Formula & Method & Mean atomic volume [Å3/atom] & measured \\
\hline
green phase BaHo2CuO5 & HSEsol & 13 & volume = 13.67 Å³/atom (diffraction) \\